Simulation summary

Compound  Symmetry  System  experimental value  Functional  Remark  Result
W₂S₃Te  Pmc2₁, no. 26  two-dimensional structure, 1 layer  -  vdW-DF-C09  -  CBM effective mass 0.42 m0
2H-LaBr₂  P6₃/mmc, no. 194  two-dimensional structure, 1 layer  -  PBE+D3(BJ)  -  mean nearest-neighbour distance 3.042 Å; vertical height h between the lowest and highest atoms 3.856 Å; unit-cell edge length a 4.076 Å
SrMgAlTaO6  F-43m  -  -  revPBE  doubtful: it includes the strain energy of another functional's geometry  mixing enthalpy with respect to Fm3̄m Sr₂AlTaO₆ and Fm3̄m Mg₂AlTaO₆ 10.02 meV atom⁻¹
SnGeSi  P3m1, no. 156  Al(Ge) (next to 3 Ge and 1 Sn), 1 in 8  -  PBEsol  -  DOS within ~0.4 eV of E_F 0.134 states/eV per atom
GeP  C2/m, no. 12  two-dimensional structure, 3 layers  -  PBE+D3(BJ)  -  electron affinity χ 4.25 eV
MgCd₄HgSeS₅  Cm, no. 8  -  -  AM05  -  formation enthalpy -0.67 eV/atom
ThSiO4  I41/amd  neutral Th vacancy, 36-atom cell, from the pure elements  -  rev-vdW-DF2  doubtful: it includes the strain energy of another functional's geometry  defect formation enthalpy ΔH_f 20.08 eV
Bi₅SbSe₄Te₅  P3m1, no. 156  -  -  PBE+D3(BJ)  -  elastic constant C13 26.69 GPa; elastic constant C33 48.46 GPa; elastic constant C44 32.96 GPa; Poisson's ratio (Voigt–Reuss–Hill average) 0.244
Na2TaNbO6  R-3  -  -  PBEsol  -  unit-cell edge length a 5.496 Å; lattice constant c 13.59 Å
B20 CoSi  -  -  -  mBJ  -  computed HOMO-LUMO energy gap ΔE_HL 0.000 eV
Cd₂AsP₃  C2, no. 5  -  -  PET-OMat-S+D3(BJ) (machine-learned potential)  -  formation enthalpy -0.04 eV/atom
antiferrodistortive SrTiO₃  -  (100) surface, 5.6 Å film  -  PBE  -  mean nearest-neighbour distance 1.978 Å; film thickness (nucleus to nucleus) 4.712 Å; minimum nearest-neighbour distance 1.783 Å
CoPtGeSi  P2₁, no. 4  -  -  PBEsol  -  DOS within ~0.2 eV of E_F 0.378 states/eV per atom
PdTeSe  P3m1, no. 156  (112̄0) surface, 5.9 Å film  -  PBEsol  -  DOS within ~0.2 eV of E_F 0.300 states/eV per atom
zinc-blende AlAs  F-43m  -  electronic permittivity 8.16, refractive index 2.97 (at 900 nm)  PBEsol  -  average ε_∞ 9.527; static refractive index n(0) averaged over directions 3.087; optical birefringence (extraordinary minus ordinary) 0.000
Li₂TaNbO₆  R3, no. 146  neutral V(O) (site 2 of 2), 40-atom cell, from the pure elements  -  SevenNet-l3i5 (machine-learned potential)  -  defect formation enthalpy ΔH_f 5.30 eV